First-principles data

niobium oxide (NbO2) (No. 225) was studied in PBEsol, where its electronic density of states near the Fermi level (within about 0.2 eV) equals 1.160 states/eV per atom, its mean Fermi speed equals 1.940 10⁵ m/s and its ΔE (vs. C2/m phase) equals 169.5 meV per atom. Within SevenNet-l3i5 (machine-learned potential), TiNbGa2 intermetallic (No. 47) ((001) in-plane biaxial strain of -2.25%, no out-of-plane cell relaxation) is found to have a lowest optical-branch frequency at the BZ center (negative for an imaginary mode) of 77.31 cm^-1. Al2BiBr (Cm) was studied in PBE+D3(BJ), where its volume per atom equals 28.2 Å3/atom. Within LDA, GeSb2S2Te2 (R3m) is found to have a volume per atom of 25.3 Å3/atom. Within optB88-vdW, magnesium zinc oxide (MgZn5O6) (No. 157) ((0001) in-plane biaxial strain of -2.25%, no out-of-plane cell relaxation) is found to have a conduction-band effective mass of 0.20 m_e. Within r2SCAN, scandium indium aluminum nitride (Sc4InAl3N8) (No. 12) (remark: doubtful: it includes the strain energy of another functional's geometry) is found to have an E_f of -1.53 eV/atom. beta-quartz SiO2 (uniaxial [1-100] strain of +3%) was studied in r2SCAN, where its volume per atom equals 13.8 Å3/atom. When unstrained SiO2 (P6222) is measured, the volume is 13.23 Å³/atom (diffraction). Within optB88-vdW, sodium antimonide (NaSb) (No. 194) (starting model isostructural with NiAs) is found to have a ΔE (vs. P21/c phase) of 436.4 meV per atom. Within PBEsol, ordered ZnS0.2Te0.8 (No. 160) ((0001)-plane biaxial strain: -1.2%) is found to have an a-axis lattice constant of 4.151 Å, a unit-cell parameter c of 51.73 Å, a density ρ of 5.611 g/cm3, a mean nearest-neighbour (NN) spacing of 2.519 Å, a smallest first-neighbour distance of tellurium of 2.581 Å and a maximum distance from Te to its first-shell neighbors of 2.628 Å. SrCaHfMnO6 (Pmmm) was studied in PBE, where its max. atomic spin moment m_s equals 2.666 μ_B. titanium vanadium niobium oxide (TiV2NbO8) (No. 35) (uniaxial [001] strain of -2%) was studied in PET-OMat-S (machine-learned potential), where its volume per atom equals 11.0 Å3/atom. indium sulfide (In2S3) (No. 166) (uniaxial [1-100] strain of -1%) was studied in PBE+D3(BJ), where its strain-induced change in total energy equals 0.678 meV per atom and its uniaxial stress (+ tensile, − compressive) equals -0.963 GPa. Within r2SCAN, thallium bromide (TlBr) (No. 221) (fixed TlCl cell) (remark: doubtful) is found to have a conduction-band effective mass of 0.19 m_e. Measurements on unstrained TlBr (phase not stated) find an electron mass of 0.525 m_e (polaron mass, at 5 K or lower, cyclotron resonance). Within MACE-MPA-0 (machine-learned potential), zincblende AlP (No. 216) ((110)-plane biaxial strain: +0.5%) is found to have a strain-induced change in total energy of 0.597 meV per atom and an average of the two in-plane principal stresses (tension taken as positive) of 0.923 GPa. gallium tin nitride (GaSn2N) (No. 194) was studied in PBE, where its density ρ equals 6.761 g/cm3, its mean nearest-neighbour (NN) spacing equals 2.641 Å, its a-axis lattice constant equals 3.300 Å, its unit-cell parameter c equals 16.73 Å and its mean Ga-site bond distance (CN = 12) equals 3.294 Å. Zn2Cd2S3Se (No. 156) was studied in MACE-MPA-0 (machine-learned potential), where its VRH shear modulus G equals 18.75 GPa, its polycrystalline Young's modulus (Hill) equals 50.35 GPa, its elastic stiffness constant C11 equals 78.73 GPa, its elastic stiffness constant C12 equals 40.78 GPa, its elastic stiffness constant C13 equals 34.78 GPa and its elastic stiffness constant C33 equals 104.3 GPa.